DFT results

According to r2SCAN+U+rVV10, KZnMnBr5 (C2/c) has an average volume per atom of 29.8 Å3/atom.
At the DFT-r2SCAN level, LaPtZnGe2 (I-4m2) shows an average volume per atom of 19.3 Å3/atom.
According to r2SCAN+U, SrCu(SO4)2 (P-1) has an average volume per atom of 11.8 Å3/atom.
At the DFT-r2SCAN level, Ca2Ni2Au (Immm) shows an average volume per atom of 19.2 Å3/atom.
According to DFT-r2SCAN, Ta2RuPt6 (C2/m) has an average volume per atom of 15.4 Å3/atom.
According to r2SCAN+rVV10, NaPaTe2 (R-3m) has an average volume per atom of 31.3 Å3/atom.
According to r2SCAN+rVV10, LaCu2Sb2O4Se2 (I4/mmm) has an average volume per atom of 16.6 Å3/atom.
According to DFT-r2SCAN, PmAgCr2O8 (I-4m2) has an average volume per atom of 14.0 Å3/atom.
At the DFT-r2SCAN level, SrIn2Al2 (I4/mmm) shows an average volume per atom of 25.4 Å3/atom.
According to r2SCAN+rVV10, Rb3CuHg2Cl9 (P-3m1) has an average volume per atom of 26.5 Å3/atom.
At the r2SCAN+rVV10 level, CsTl2AcBr6 (R3) shows an average volume per atom of 42.3 Å3/atom.
At the DFT-r2SCAN level, Ti2Pd3Cu4 (C2/m) shows an average volume per atom of 13.5 Å3/atom.
At the r2SCAN+rVV10 level, C6H21BN3P (Cc) shows an average volume per atom of 8.1 Å3/atom. In experiments on it, the volume is 8.66 Å³/atom (158 K, diffraction).
At the DFT-r2SCAN level, Th2Ge (I4/mcm) shows an average volume per atom of 28.0 Å3/atom.
At the DFT-r2SCAN level, Ni2RuAl3 (P4/mmm) shows an average volume per atom of 12.3 Å3/atom.
According to DFT-r2SCAN, Ba2PdThO6 (Fm-3m) has an average volume per atom of 15.4 Å3/atom.